Computed values

DFT-PBEsol predicts that Cd5ZnS2Te4 (Cm) ((001) in-plane biaxial strain of +1.5%) has a volume per atom of 30.2 Å³/atom.
vdW-DF-cx gives W3S2Se2Te2 (P3m1) ((0001) in-plane biaxial strain of -1%) a volume per atom of 21.2 Å³/atom.
DFT-r2SCAN gives TaV2 (Cmmm) a volume per atom of 15.0 Å³/atom. In experiments on TaV2 (Fd-3m), the volume is 15.29 Å³/atom (diffraction).
DFT-HSE06 gives CuCoSnSe4 (Imma) ((001) in-plane biaxial strain of +1%) a volume per atom of 21.1 Å³/atom.
DFT-r2SCAN predicts that Mg2TeO5 (Cmcm) has a volume per atom of 12.1 Å³/atom.
optPBE-vdW gives Ba2Zn7Ge (P-4m2) a volume per atom of 23.0 Å³/atom.
DFT-r2SCAN gives AISe (AgInSe2) (P42/m) (+0.5% strain applied along the [100] axis) a volume per atom of 33.7 Å³/atom. Experiment gives unstrained AgInSe2 (I-42d) a volume of 27.27 Å³/atom (diffraction).
PET-OMat-S (machine-learned potential) gives NbRu2Zn (Fm-3m) a volume per atom of 14.9 Å³/atom.
DFT-PBEsol gives Zr2Si3C2Ge3 (R3m) a volume per atom of 17.5 Å³/atom.
DFT-r2SCAN predicts that RuTiTaO6 (P42nm) ((001) in-plane biaxial strain of -0.5%) has a volume per atom of 11.0 Å³/atom.
rev-vdW-DF2 predicts that PbBi4S7 (Cm) has a volume per atom of 26.4 Å³/atom.
PET-OMat-S (machine-learned potential) predicts that Sc4NiZnAlGa (R3m) has a volume per atom of 18.4 Å³/atom.
DFT-r2SCAN gives BaSrCrNbO6 (F-43m) (ferromagnetic (001) sheets with alternating magnetization) a volume per atom of 12.7 Å³/atom.
r²SCAN+rVV10 gives Pt3SSe5 (Cm) a volume per atom of 21.0 Å³/atom.
HSE06+D3 gives krypton (Kr) (Im-3m) (P = 3 GPa) a volume per atom of 35.7 Å³/atom.
CHGNet 0.3.0 (machine-learned potential) gives Mg2Ge3ZnS6 (P2/m) (at 6 GPa) a volume per atom of 17.2 Å³/atom.
DFT-HSE06 predicts that CaZrSeO6 (P312) (+1.6% biaxial strain in the (11-20) plane) has a volume per atom of 13.2 Å³/atom.
DFT-r2SCAN gives Mg3PdGa2Al3 (P-62m) a volume per atom of 17.7 Å³/atom.
DFT-PBEsol gives Pr2Zr2O5S2 (I4/mmm) a volume per atom of 17.0 Å³/atom.
r²SCAN+rVV10 gives ordered Ca0.5Sr0.5S0.5Te0.5 (R3m) a volume per atom of 29.4 Å³/atom.
SevenNet-l3i5+D3(BJ) (machine-learned potential) predicts that Zn3Bi2S2Cl8 (C2/m) has a volume per atom of 23.9 Å³/atom.
DFT-r2SCAN predicts that MgGa2Te4 (C2) has a volume per atom of 32.6 Å³/atom.
DFT-PBEsol predicts that Mg3Hg3Se4Te2 (P3m1) has a volume per atom of 29.6 Å³/atom.
DFT-r2SCAN predicts that Th4N2Bi2SO (C222) has a volume per atom of 23.5 Å³/atom.